Computed values

Calculations on ScZrRuCo (space group P4mm) (-2.4% biaxial strain in the (100) plane) with WC yield a calculated band gap of 0.00 eV. Calculations on Al$_{3}$As$_{2}$Sb (space group P3m1) (under an applied pressure of 2 GPa) with DFT-r2SCAN yield a calculated band gap of 0.85 eV. With DFT-HSE06, we obtain for Ga$_{7}$AlN$_{8}$ (space group P3m1) a calculated band gap of 3.40 eV. With DFT-r2SCAN, we obtain for MgHfN$_{2}$ (space group R$\bar{3}$m) (-1.5% [0001] uniaxial strain) a calculated band gap of 1.64 eV. Calculations on 2-MnP$_{4}$ (biaxial ε$_{∥}$ = +1%, (010) plane) with DFT-HSE06 yield a calculated band gap of 1.58 eV. Experimentally, unstrained MnP4 (monoclinic 8-layer (8L), C2/c) has a band gap of 0.28 eV (single crystal, thermal gap, twice the resistivity activation energy, resistivity vs temperature). Calculations on Rh$_{5}$Ni (space group P4/mmm) with BEEF-vdW yield a calculated band gap of 0.00 eV. Calculations on BiSbTe$_{3}$ (space group P2$_{1}$/m) with DFT (LDA) yield a calculated band gap of 0.44 eV. With AM05, we obtain for BaBSe$_{3}$ (space group P1) a calculated band gap of 1.33 eV. Calculations on Au$_{5}$Si (space group P$\bar{6}$2m) with MN12-SX yield a calculated band gap of 0.00 eV. Calculations on NiCo$_{2}$SiGe (space group P$\bar{6}$m2) (under an applied pressure of 3 GPa) with DFT-HSE06 yield a calculated band gap of 0.00 eV. Calculations on MgCdHg$_{4}$Te$_{6}$ (space group P3m1) (biaxial ε$_{∥}$ = +1%, (0001) plane) with WC yield a calculated band gap of 0.00 eV. Calculations on MgAl$_{2}$HfO$_{6}$ (space group R3) (in the MgSc$_{2}$HfO$_{6}$ lattice) with DFT-HSE06 yield a calculated band gap of 5.72 eV. With DFT-HSE06, we obtain for ScNiF6 (space group P-1) (on the lattice of ScPtF6) a calculated band gap of 3.14 eV. Calculations on Ag$_{2}$Mg$_{2}$In$_{2}$TeSe$_{5}$ (space group P1) with mBEEF yield a calculated band gap of 0.77 eV. With DFT-r2SCAN, we obtain for Ga4BAs5 (space group R3m) (+0.5% uniaxial strain along [11-20]) a calculated band gap of 0.19 eV. With HLE17, we obtain for AuCuF$_{6}$ (space group R$\bar{3}$) ([0001]–[11$\bar{2}$0] shear strain: +3%) a calculated band gap of 0.16 eV. Calculations on Na$_{2}$SnGeCl$_{6}$ (space group R3) (-0.5% [1$\bar{1}$00] uniaxial strain) with LMBJ yield a calculated band gap of 4.67 eV. Calculations on vacancy-ordered double perovskite Cs$_{2}$HfCl$_{6}$ with DFT-HSE06 yield a calculated band gap of 5.57 eV. When it is measured, the optical gap is 5.6 eV (powder, photoluminescence excitation maximum of the intrinsic 375 nm emission). With DFT (LDA), we obtain for Al$_{3}$PAsSb (space group P3m1) a calculated band gap of 0.27 eV. Calculations on HfTiSi (space group I4/mmm) with HSE03 yield a calculated band gap of 0.00 eV. Calculations on ScMo5 (space group P4/mmm) with r2SCAN-L yield a calculated band gap of 0.00 eV. With DFT-PBEsol, we obtain for NbSb (space group P2$_{1}$3) a calculated band gap of 0.00 eV. With DFT-HSE06, we obtain for Hf$_{3}$Ni$_{2}$Ga (space group P4/mmm) a calculated band gap of 0.00 eV. With HISS, we obtain for Fe2P-type Pd$_{2}$Ge (biaxial ε$_{∥}$ = +3%, (0001) plane) a calculated band gap of 0.00 eV.